HfS2 [#186] | HSE06+D3(BJ) | volume per atom: 21.5 Å3/atom
K2TlCl3 [#71] | DFT (LDA) (remark: doubtful: it includes the strain energy of another functional's geometry) | heat of formation: -1.72 eV/atom
ScO2 [#2] | DFT-r2SCAN | maximum first-shell bond length around scandium: 2.324 Å
In3GaN2As2 [Cm], +1% biaxial strain in the (010) plane | DFT-PBEsol | volume per atom: 19.9 Å3/atom
KTlO2 [#164] | DFT (LDA) | heat of formation: -1.36 eV/atom
Cu2CdTiS2Se2 [Fmm2] | r²SCANh | theoretical lowest direct band-gap energy E_dir: 1.573 eV
ordered GaSb0.875As0.125 [#216] | DFT-r2SCAN | average lattice thermal conductivity at 300 K: 24.03 W/m-K | direction-averaged lattice contribution to the thermal conductivity at 300 K with every element isotopically pure: 24.48 W/m-K
BaCa3ZnTe5 [#8] | DFT-PBEsol | Zn-site bond length averaged over the 6 nearest neighbours: 3.077 Å
Cs2InScS4 [#164] | vdW-DF-cx | volume per atom: 25.7 Å3/atom
ordered ScTe0.5S0.5 [#160], -2% biaxial strain parallel to (11-20) | DFT-HSE06 (remark: doubtful: the average over energy may be far from the value at the Fermi level itself, and can even change the other way) | electronic DOS in a window of about ±0.2 eV centered on the Fermi energy: 0.126 states/eV per atom
Ba3HfTi2P6 [#12] | r²SCAN+D3(BJ)+SOC | volume per atom: 23.0 Å3/atom
Hf2MoPt [Fm-3m] | PET-OMAD-S (machine-learned potential) | polycrystalline longitudinal elastic wave velocity v_l: 4.277 km s⁻¹ | isotropic aggregate V_S: 2.250 km s⁻¹ | Debye temperature from elastic constants: 288.5 K
Zn4SSe2Te [#156] | DFT (LDA) | heat of formation: -0.62 eV/atom
Fr2Tl2I3Br [Pm], +1% uniaxial strain along [001] | DFT-r2SCAN (remark: without LO-TO splitting) | highest optical phonon frequency at Γ: 72 cm^-1
SrCaNI [#164], -1.5% biaxial strain parallel to (0001) | AM05 | theoretical lowest direct band-gap energy E_dir: 2.131 eV
HfNb [#227] | HSE12s | electronic DOS in a window of about ±0.2 eV centered on the Fermi energy: 1.356 states/eV per atom | average electron speed at the Fermi level: 4.344 10⁵ m/s
CaMgNi4 [F-43m] | DFT-r2SCAN | frequency of the lowest Γ-point optical mode (negative values denote imaginary frequencies): 154.1 cm^-1
rock-salt ScN [Fm-3m] | PET-OMAD-S (machine-learned potential) | bulk modulus B_0: 194 GPa [experiment: bulk modulus = 221 GPa (powder, synchrotron XRD in a diamond anvil cell to 53.9 GPa)]
SrTiP2O8 [#12] | r²SCAN+D3(BJ) | frequency of the lowest Γ-point optical mode (negative values denote imaginary frequencies): 30.78 cm^-1 | mean clamped-ion dielectric constant: 3.358 | directionally averaged long-wavelength refractive index: 1.833
ZrSn2 [#70] | optB86b-vdW | volume per atom: 22.6 Å3/atom
SrSnP2O8 [#12] | DFT-r2SCAN | volume per atom: 13.3 Å3/atom [experiment: SrSnP2O8 (C2/c): volume = 13.23 Å³/atom (293 K, diffraction)]
Hf2ScN [P63/mmc], +2.4% uniaxial strain along [11-20], other dimensions held | DFT (LDA) | theoretical energy gap: 0.00 eV
AgAuS2 [#12], uniaxially strained by -1% along [100] | r²SCAN+D3(BJ) | frequency of the lowest Γ-point optical mode (negative values denote imaginary frequencies): 41.55 cm^-1
Hg2Mg3S2Te3 [#44] | DFT-HSE06 | volume per atom: 29.7 Å3/atom
Zr4VWN6 [C2/m] | AM05 (remark: not the ground state) | magnetic moment per atom: 0.14 μ_B/atom
Cu4ZrS4 [I-42m], +0.8% biaxial strain in the (110) plane | DFT-r2SCAN | total energy per atom referenced to zero strain: 1.036 meV atom⁻¹ | average of the two in-plane principal stresses (tension taken as positive): 1.117 GPa
SrY2P [#166] | HISS+SOC | theoretical energy gap: 0.00 eV
CoNiAgIr [#25], uniaxially strained by -0.5% along [010] | SevenNet-l3i5 (machine-learned potential) | volume per atom: 13.7 Å3/atom
K2ScRuO6 [#38] | DFT-r2SCAN | electronic DOS in a window of about ±0.2 eV centered on the Fermi energy: 0.340 states/eV per atom | spin polarization around the Fermi energy: 94.55 % | max. atomic spin moment m_s: 0.556 μB
ordered Zn0.75Cd0.25P2 [#1] | DFT-r2SCAN | electron effective mass: 0.53 m_0
SrRu2S4O2 [#5], -2% biaxial strain parallel to (001) | PBEsol+DMFT | largest lasting magnetic moment of any d shell in the paramagnetic regime: 0.290 μB | max. d-shell μ_inst: 1.658 μB | quasi-particle mass in units of the bare band mass: 1.222
Ba2AlAu [Amm2] | MACE-MPA-0 (machine-learned potential) | bulk modulus B_0: 23 GPa